DFT results

Formula, Symmetry, System, Theory, Remark, Result, observed
Al7P4As3, R3, "Si_P (site 2 of 2), 1 in 12", HLE16, -, calculated widest band gap in the vicinity of the Fermi level 2.442 eV; calculated HOMO-LUMO gap 0.000 eV, -
3R β-CuCNS, R3m, -, r²SCAN+D3(BJ), -, calculated widest band gap in the vicinity of the Fermi level 2.324 eV; calculated HOMO-LUMO gap 2.324 eV, "band gap 3.6 eV (beta, hexagonal (rhombohedral), powder, UV-visible absorption)"
β-silver aluminate, -, "P_O (3-fold site), 1 in 16", HSE06 hybrid DFT, -, calculated widest band gap in the vicinity of the Fermi level 0.932 eV; calculated HOMO-LUMO gap 0.932 eV; total magnetization of the cell 1 Bohr magnetons; highest spin magnetic moment among all atomic sites 0.295 Bohr magnetons, undoped AgAlO2 (Pna21): band gap 2.95 eV (powder)
2H-chromium disulfide, P63/mmc, "S_i[0], 24-atom cell", HSE06 hybrid DFT, -, calculated widest band gap in the vicinity of the Fermi level 0.395 eV; calculated HOMO-LUMO gap 0.395 eV, -
K2PtC6N6, P-31m, "Ga_C, 1 in 18", HSE06 hybrid DFT, doubtful, calculated widest band gap in the vicinity of the Fermi level 2.598 eV, -
hexagonal LaBr3, P63/m, -, PBE0, -, calculated widest band gap in the vicinity of the Fermi level 5.359 eV; calculated HOMO-LUMO gap 5.359 eV, band gap 5.9 eV
SbS2, -, sheet, HSE06 hybrid DFT, doubtful: the cell's symmetry or starting geometry may have kept it from a lower structure, calculated widest band gap in the vicinity of the Fermi level 2.188 eV; calculated HOMO-LUMO gap 2.188 eV, -
Mn2VPO7, Cm, "neutral vanadium self-interstitial, 33-atom cell", HSE06 hybrid DFT, -, calculated widest band gap in the vicinity of the Fermi level 2.214 eV; calculated HOMO-LUMO gap 2.214 eV; total magnetization of the cell 35 Bohr magnetons; highest spin magnetic moment among all atomic sites 4.375 Bohr magnetons, -